Simulation summary

formula & space group & system & functional & energy of formation [eV per atom] & lab value \\
\hline
CaSi2B2O8 & P-1 & - & r2SCAN+rVV10 & -2.89 & - \\
LaPt2Si2 & P4/nmm & - & r2SCAN+rVV10 & -1.19 & - \\
Ba3Ta2O7 & I4/mmm & - & r2SCAN+rVV10 & -3.17 & - \\
Co20Al3B6 & Fm-3m & - & r2SCAN & -0.20 & - \\
Pd8Ge3 & P-3 & - & r2SCAN & -0.46 & - \\
Mg4Ir7As6 & Im-3m & - & r2SCAN & -0.51 & - \\
Tm7Ta8AuC16 & P-1 & - & r2SCAN & -0.54 & - \\
La2Ru12P7 & P-6 & - & r2SCAN & -0.79 & - \\
Ni2Bi3 & C2/m & - & r2SCAN & 0.09 & - \\
CrNi27Si26 & Pm-3m & - & r2SCAN & -0.26 & - \\
ordered Bi2Se1.5S1.5 & Pmc21 & - & r2SCAN+rVV10 & -0.44 & - \\
CsCd4As3 & P4/mmm & - & r2SCAN & -0.37 & - \\
AgC6F5 & P-1 & - & r2SCAN+rVV10 & -0.66 & - \\
roquesite (CuInS2) & - & - & r2SCAN+rVV10 & -0.64 & formation enthalpy -222 kJ/mol, or -0.574 eV per atom (give or take 0.034, from 902 to 1,110 K, by Knudsen-cell mass spectrometry) \\
HoB & R-3m & - & r2SCAN+D4 & -0.48 & - \\
Cu3ScO6 & P-3m1 & - & r2SCAN & -1.32 & - \\
V15W & Pm-3m & treated as non-magnetic & r2SCAN & -0.01 & - \\
V2SiO4 & Fd-3m & - & r2SCAN & -2.62 & - \\
ordered chalcopyrite ZnSnP2 & - & treated as non-magnetic & r2SCAN & -0.28 & ZnSnP2 (I-42d): formation enthalpy -86.6 kJ/mol, or -0.224 eV/atom \\
Ag3AsSe4 & P21 & treated as non-magnetic & r2SCAN+rVV10 & -0.09 & - \\
SrCaGe & Pnma & - & HSE06 & -0.66 & - \\
TeO2 & P212121 & - & HSEsol & -1.01 & TeO2 (P41212): formation enthalpy -322.7 kJ/mol \\
chromatite (CaCrO4) & - & - & r2SCAN+rVV10 & -2.56 & formation enthalpy -1379 kJ/mol (298.15 K) \\
YSb15O24 & Pm & - & r2SCAN & -1.51 & - \\